Calculated properties

compound; space group; system; measured; theory; remark; result
C6 Cs1 Ge3 Se6 Ta12; P-62m, #189; -; -; DFT-r2SCAN; -; formation energy per atom -0.79 eV atom⁻¹
Li17 Mn1 N6; Immm, #71; -; -; DFT-r2SCAN; -; atomic volume 11.0 Å^3/atom
Cd1 Mg1 Te2; P-3m1, #164; -; -; r²SCAN+rVV10; -; "crystallographic density D_x 6.02 g/cm³; energy relative to competing phases 95 meV per atom; cohesive energy E_c 2.72 eV atom⁻¹"
Ba3 H1 Nb8 O13; Cmmm, #65; -; -; DFT-r2SCAN; -; formation energy per atom -2.60 eV atom⁻¹
(0001) C1 O1 Zr2 surface; P6_3/mmc, #194; -; -; DFT-r2SCAN; -; specific surface energy 1.24 J/m²
Ga1 In1 O3; Pnma, #62; -; -; DFT (LDA); -; "crystallographic density D_x 7.54 g/cm³; energy relative to competing phases 46 meV per atom"
orthorhombic ZnGeN2; Pna2_1, #33; -; -; the RPA on formation and cohesion (on r²SCAN's orbitals); -; "compound formation energy from RPA total energies -0.33 eV atom⁻¹; cohesive energy in the random-phase approximation 3.96 eV atom⁻¹"
B3 O6 Y1; Pbcn, #60; -; -; DFT-HSE06; -; calculated electronic band gap 7.22 eV
(100) Ni2 P1 Si1 surface; Pnma, #62; -; -; the study of adsorption in HSE06+D4 (starting from r²SCAN's structures); -; "energy of adsorption of OH from the D4-corrected HSE06 hybrid functional -0.49 eV; E_ads(Cl) from HSE06+D4 -0.61 eV; E_ads(Cl) − E_ads(OH) (HSE06+D4) -0.12 eV"
Al1 O6 V3; R-3, #148; -; -; DFT-r2SCAN; -; "crystallographic density D_x 4.64 g/cm³; energy relative to competing phases 55 meV per atom; cohesive energy E_c 6.23 eV atom⁻¹"
O4 Os1 Zn1; Cmmm, #65; -; -; DFT-r2SCAN; -; formation energy per atom -1.25 eV atom⁻¹
N7 Nb8 O9; P1, #1; -; -; DFT-r2SCAN; -; formation energy per atom -2.09 eV atom⁻¹
Cs2 Ge3 Ir2 Pt1; Cmcm, #63; -; -; DFT-PBEsol; -; formation energy per atom -0.27 eV atom⁻¹
Hf9Mo4P; P63/mmc; interstitial He; -; DFT-r2SCAN; -; net spin moment change of the simulation cell after inserting one helium atom 0.00 μ_B
(01-12) F6 Li1 Nb1 surface; R-3, #148; -; -; r²SCAN+rVV10; -; "semilocal IP 10.88 eV; electron affinity E_ea calculated with a semilocal XC functional 4.76 eV"
Ba3 O6 Tl2; I4/mmm, #139; -; -; DFT-r2SCAN; -; total magnetic moment per atom 0.00 Bohr magnetons per atom
Be1 Li1 O4 V1; I-4, #82; -; -; DFT-r2SCAN; -; "crystallographic density D_x 2.82 g/cm³; energy relative to competing phases 13 meV per atom; cohesive energy E_c 5.70 eV atom⁻¹"
Ag2 Cs1 I3; Pnma, #62; -; -; PBE0; -; calculated electronic band gap 4.09 eV
Gd2 Na1 Os5 Si5; P4/nmm, #129; -; -; DFT-r2SCAN; -; formation energy per atom -0.62 eV atom⁻¹
IrPt4Cu7Au2Ga2; P2/m; -; -; DFT-r2SCAN; -; "crystallographic density D_x 14.68 g/cm³; energy relative to competing phases 117 meV per atom; cohesive energy E_c 4.52 eV atom⁻¹; electronic density of states at the Fermi level N(E_F) 0.39 per eV per atom"
As1 Cu1 K2 S4; I-4, #82; -; -; DFT-HSE06; -; calculated electronic band gap 2.57 eV
Ge2NbOF7; Pc; -; -; r²SCAN+rVV10; -; "crystallographic density D_x 3.53 g/cm³; energy relative to competing phases 76 meV per atom; cohesive energy E_c 4.81 eV atom⁻¹"
V2Ga5; P4/mbm; -; -; DFT-r2SCAN; -; "crystallographic density D_x 6.92 g/cm³; energy relative to competing phases -85 meV per atom; cohesive energy E_c 3.67 eV atom⁻¹; electronic density of states at the Fermi level N(E_F) 0.19 per eV per atom"
α-Hg; R-3m; (01-12) surface; -; r²SCAN+rVV10; -; specific surface energy 0.50 J/m²
Mn1 Nb3 O6; P6_322, #182; -; -; DFT-r2SCAN; -; total magnetic moment per atom 0.43 Bohr magnetons per atom
Ag2SnCl4; Fmm2; -; -; r²SCAN+rVV10; -; formation energy per atom -0.86 eV atom⁻¹
C3 Hg4 Zr4; P-3m1, #164; -; -; DFT-r2SCAN; -; formation energy per atom -0.64 eV atom⁻¹
Cr1 Ga1 O5 Si1; P-1, #2; -; -; DFT-r2SCAN; -; "crystallographic density D_x 4.75 g/cm³; energy relative to competing phases 24 meV per atom; cohesive energy E_c 5.67 eV atom⁻¹"
SrNb3O6; P63/mcm; (0001) surface; -; DFT-r2SCAN; -; WF 1.63 eV
Ba1 Cu1 Si2 Th1 Zn1; P2_1/m, #11; -; -; DFT-r2SCAN; the magnetic order is undecided; total magnetic moment per atom 0.08 Bohr magnetons per atom
full-Heusler Ni2TiSn; -; -; formation enthalpy -0.485 eV/atom (298 K, direct reaction calorimetry); DFT-r2SCAN; -; formation energy per atom -0.43 eV atom⁻¹
Ga2Al2C; R-3m; (01-15) surface; -; RPBE; -; O adsorption energy (RPBE) -0.90 eV